Calculated properties

Calculations on Zr2SnPtSe4Te4 in Cm with BEEF-vdW yield a formation energy of -0.65 eV per atom. With RPA@r2SCAN, we obtain for Ta2GaSi in R3m a formation energy of 0.03 eV per atom. Calculations on RhPdCuAl in F-43m with r2SCAN+D3(BJ) yield a formation energy of -0.65 eV per atom. With GGA-PBEsol, we obtain for Hf6CdAg5 in Cmm2 a formation energy of -0.13 eV per atom. With GGA-PBEsol, we obtain for TaVSn2 in Imm2 a formation energy of -0.02 eV per atom. With LDA, we obtain for CdHg2Se2Te in Imm2 (remark: doubtful: it includes the strain energy of another functional's geometry) a formation energy of -0.27 eV per atom. Calculations on Al3P2As in I-4m2 with PET-OMat-S (machine-learned potential) yield a formation energy of -0.57 eV per atom. With GGA-PBEsol, we obtain for CrPd2Ni3P3 in Amm2 a formation energy of -0.57 eV per atom. Calculations on LaNaOSe in P4/nmm with LDA yield a formation energy of -2.44 eV per atom. Calculations on RhCuAl2 in Fm-3m with SCAN yield a formation energy of -0.80 eV per atom. With r2SCAN+D3(BJ), we obtain for Sr4TeSe3 in R-3m a formation energy of -2.31 eV per atom. With r²SCAN, we obtain for Y2RhCdAl4 in Amm2 a formation energy of -0.62 eV per atom. Calculations on Mg2SnGeO6 in C2/m with r²SCAN yield a formation energy of -2.17 eV per atom. Calculations on Ti6IrPd in I4/mmm with r2SCAN+SOC yield a formation energy of -0.43 eV per atom. Calculations on KNaMg2P2 in P4mm with LDA+SOC yield a formation energy of -0.67 eV per atom. With PBEsol+D3(BJ), we obtain for NaLiGeF6 in P312 a formation energy of -2.77 eV per atom. With GGA-PBEsol, we obtain for SrCaCd2Sn2 in P3m1 a formation energy of -0.58 eV per atom. With HSE, we obtain for HfV2C2 in R-3m a formation energy of -0.68 eV per atom. Calculations on Ba3SrCa2S6 in Cm with PET-OMat-S (machine-learned potential) yield a formation energy of -2.08 eV per atom. With HSE, we obtain for L10 PdCu in P4/mmm a formation energy of -0.22 eV per atom. When PdCu (Pm-3m) is measured, the formation enthalpy is -25.3 kJ/mol. With HSE, we obtain for PtGe in R-3m (remark: doubtful: it includes the strain energy of another functional's geometry) a formation energy of -0.47 eV per atom. In the lab, PtGe (Pnma) shows a formation enthalpy of -91 kJ/mol (by direct synthesis calorimetry). Calculations on SrZnOTe in P6_3mc with SCAN yield a formation energy of -1.81 eV per atom. With HSE, we obtain for Cs2Rb2TlBr5 in C2 a formation energy of -1.75 eV per atom. Calculations on Ga2Al2As3Sb in Cmm2 with HSE yield a formation energy of -0.45 eV per atom. Calculations on Ni4TeS3 in Pm with r2SCAN+rVV10 yield a formation energy of -0.39 eV per atom. With MS2, we obtain for SnGeSi4 in P3m1 (remark: doubtful: it includes the strain energy of another functional's geometry) a formation energy of 0.13 eV per atom. Calculations on Sc2NiTl in P4/mmm with GGA-PBEsol yield a formation energy of -0.43 eV per atom. Calculations on Ca3Ga3Ge2SbO14 in P321 with MACE-MPA-0 (machine-learned potential) yield a formation energy of -2.31 eV per atom. With LDA, we obtain for ZrNiCuSi2 in I-4m2 (remark: doubtful: it includes the strain energy of another functional's geometry) a formation energy of -0.74 eV per atom. Calculations on Li4CdN2 in R-3m with RPA@r2SCAN yield a formation energy of -0.33 eV per atom. Calculations on Mn2FeSn in F-43m with PET-OMat-S (machine-learned potential) yield a formation energy of 0.10 eV per atom. With vdW-DF-cx, we obtain for ZnPSe in Pmn2_1 a formation energy of -0.11 eV per atom.